Computed values

At the GFN1-xTB (tight binding) level, As3Ga2In2Sb in P3m1, No. 156 (+0.8% uniaxial strain parallel to [1-100]) shows an average volume per atom of 27 Å3/atom.
At the GGA-PBEsol level, Ba4LuO10Y3 in Cm, No. 8 (biaxially strained by -2% in the (010) plane) shows an average volume per atom of 18 Å3/atom.
At the GGA-PBEsol level, scheelite-type MoO4Pb shows an average volume per atom of 15 Å3/atom. Experiment gives it a volume of 14.90 Å³/atom (diffraction).
At the r²SCAN+D3(BJ) level, MoS6SnW in Cm, No. 8 (+2% uniaxial strain parallel to [010]) shows an average volume per atom of 20 Å3/atom.
At the r²SCAN level, AlGa3Sc2Zn4 in C222, No. 21 shows an average volume per atom of 17 Å3/atom.
According to r²SCAN, Hg2Zn3S3Te2 in R3m has an average volume per atom of 25 Å3/atom.
According to r²SCAN, Cu2RhZn4 in I4/mmm, No. 139 has an average volume per atom of 14 Å3/atom.
At the BLYP level, CmNi2 in Fd-3m shows an average volume per atom of 16 Å3/atom.
At the PET-OMat-S (machine-learned potential) level, CN2Nb2V in Amm2, No. 38 shows an average volume per atom of 11 Å3/atom.
According to r²SCAN+SOC, Ag2GeMgSe2Te2 in C2, No. 5 has an average volume per atom of 29 Å3/atom.
According to r²SCAN, C2CuLiV4 in P-6m2, No. 187 has an average volume per atom of 12 Å3/atom.
At the B1WC level, CdMg3S2Te2 in Pm, No. 6 shows an average volume per atom of 28 Å3/atom.
According to SevenNet-l3i5+D3(BJ) (machine-learned potential), AgF6KTi in P312, No. 149 has an average volume per atom of 17 Å3/atom.
According to r²SCAN+SOC, Ge2PdYZn in I-4m2, No. 119 has an average volume per atom of 18 Å3/atom.
According to CHGNet 0.3.0 (machine-learned potential), zinc blende BP (+1% uniaxial strain parallel to [110]) has an average volume per atom of 12 Å3/atom. In the lab, unstrained BP (F-43m) shows a volume of 11.77 Å³/atom (diffraction).
At the PET-OMat-S (machine-learned potential) level, delafossite AgInO2 shows an average volume per atom of 15 Å3/atom. Measurements on AgInO2 (R-3m) find a volume of 14.63 Å³/atom (diffraction).